Simulation summary

Au2P2SeS3 (P1, No. 1)
functional: HSE06+D3(BJ)
hole mass (harmonic mean over directions): 0.642 m_e
energy of mixing from AuPS2 and AuPSe2 in the Cm structure: 10.37 meV/atom

CdCo2O3 (P3m1, No. 156)
functional: LDA+U
remark: not the ground state
density of states within about 0.2 eV of the Fermi level: 0.132 states/eV per atom
spin polarisation near the Fermi level: -11.58 %
largest spin moment on one atom: 2.569 μB

In2Al3P5 (I-4m2)
functional: DFT (LDA)
energy of formation: -0.46 eV per atom

ordered Hg0.25Cd0.75Te (Amm2, No. 38)
functional: hybrid DFT (HSE06)
remark: without LO-TO splitting
top optical phonon: 142 cm⁻¹

LaTi2Si2N (I4/mmm, No. 139)
functional: PBEsol+DMFT
calculated band gap: 0.00 eV

GaAlS3 (Cc, No. 9)
functional: PET-OMAD-S (machine-learned potential)
bulk modulus: 33 GPa

LiAgSO4 (I-4)
functional: DFT-PBEsol
calculated band gap: 2.71 eV

KYS2 (P-3m1, No. 164)
functional: BEEF-vdW
energy of formation: -1.96 eV per atom

lithium cyanamide (Li2CN2) (R-3m, No. 166)
functional: DFT-PBEsol
lowest optical phonon at the zone centre (negative if imaginary): 194.2 cm⁻¹
mean electronic relative permittivity: 2.988
long-wavelength refractive index (mean over directions): 1.729
birefringence (extraordinary less ordinary index): 0.469

WRuCoNi (Pmmm, No. 47), (001) plane strained biaxially by +3%
functional: DFT-PBEsol
volume: 12.6 Å³ per atom

CaIrO3-type magnesium metasilicate, uniaxial strain ∥ [010]: -1%
functional: DFT (r2SCAN)
longest distance from Si to its first shell of neighbours: 1.801 Å
mean transverse strain: 0.129 %

BaSWO6 (P3, No. 143)
functional: hybrid DFT (HSE06)
energy of formation: -2.07 eV per atom

Sr2GeO4 (I4/mmm)
functional: r2SCAN+D3(BJ)-ATM
calculated band gap: 3.61 eV

CuAl4Si (I41/amd, No. 141)
functional: BLYP
remark: doubtful: it includes the strain energy of another functional's geometry
energy of formation: -0.09 eV per atom

TaMoW2 (Fm-3m, No. 225)
functional: DFT (r2SCAN)
energy of formation: -0.07 eV per atom

Na2PbI4 (Cmmm, No. 65)
functional: mBJ
mean electron mass: 0.64 electron masses

ordered Pb2Ge1.5Si1.5 (Imm2, No. 44), at the lattice parameters of Sn4Ge3Si3
functional: HISS
density of states within about 0.2 eV of the Fermi level: 0.090 states/eV per atom

Ti3WIn2 (P4/mmm, No. 123)
functional: DFT (LDA)
density of states within about 0.2 eV of the Fermi level: 0.655 states/eV per atom

LaNiAl3 (I4mm)
functional: DFT-PBEsol
energy of formation: -0.54 eV per atom

BaCrF6 (R-3m, No. 166), (0001) plane strained biaxially by -1%
functional: DFT-PBEsol
density of states within about 0.2 eV of the Fermi level: 0.904 states/eV per atom
spin polarisation near the Fermi level: 100 %
largest spin moment on one atom: 1.693 μB
energy relative to the unstrained cell: 1.017 meV/atom
mean in-plane stress, positive in tension: -1.329 GPa

PdAg (Pmmn, No. 59)
functional: hybrid DFT (HSE06)
density of states within about 0.2 eV of the Fermi level: 0.273 states/eV per atom
mean Fermi velocity: 7.170 10⁵ m/s

LaYCdZn (P4mm, No. 99)
functional: hybrid DFT (HSE06)
elastic constant C13: 42.42 GPa
elastic constant C33: 72.78 GPa
elastic constant C44: 36.86 GPa
Poisson's ratio (Hill average): 0.287
longitudinal speed of sound in a polycrystal: 3.665 km/s
transverse speed of sound in a polycrystal: 2.004 km/s

L12 TiPd3 (Pm-3m), +2% biaxial strain in the (001) plane
functional: DFT-PBEsol
volume: 14.7 Å³ per atom
expt.: unstrained TiPd3 (Pm-3m): volume 13.94 Å³/atom (diffraction)

ordered AlAs0.5Sb0.5 (R3m, No. 160)
functional: AM05
remark: doubtful: it includes the strain energy of another functional's geometry
energy of formation: -0.21 eV per atom

Ti2VSi3 (Amm2, No. 38), (100) plane strained biaxially by +1.6%
functional: DFT-PBEsol
remark: without LO-TO splitting
top optical phonon: 405 cm⁻¹

B6P2AsSb3 (P3m1, No. 156), (10-10) plane strained biaxially by -1.6%
functional: DFT-PBEsol
volume: 14.6 Å³ per atom

Ge2SO3 (P21, No. 4)
functional: hybrid DFT (HSE06)
transverse speed of sound in a polycrystal: 2.587 km/s
elastic Debye temperature: 322.4 K

Si2CGe (Fmm2), -1.6% uniaxial strain along [001]
functional: MACE-MPA-0 (machine-learned potential)
lowest optical phonon at the zone centre (negative if imaginary): 139.8 cm⁻¹

PtAl3 (P-3m1, No. 164)
functional: DFT-PBEsol
remark: doubtful
Drude plasma energy (along c): 6.348 eV

FeRu3Pt8 (C2/m, No. 12)
functional: PBEsol+DMFT
remark: not the ground state
calculated band gap: 0.00 eV

ordered Sc0.25Al0.75N (P3m1, No. 156), (0001) in-plane biaxial strain of +1%, no out-of-plane cell relaxation
functional: hybrid DFT (HSE06)
calculated smallest direct gap: 4.263 eV

dititanium nitride (Ti2N) (P-3m1, No. 164), +2.4% shear deformation between [11-20] and [1-100]
functional: HSE03
calculated band gap: 0.00 eV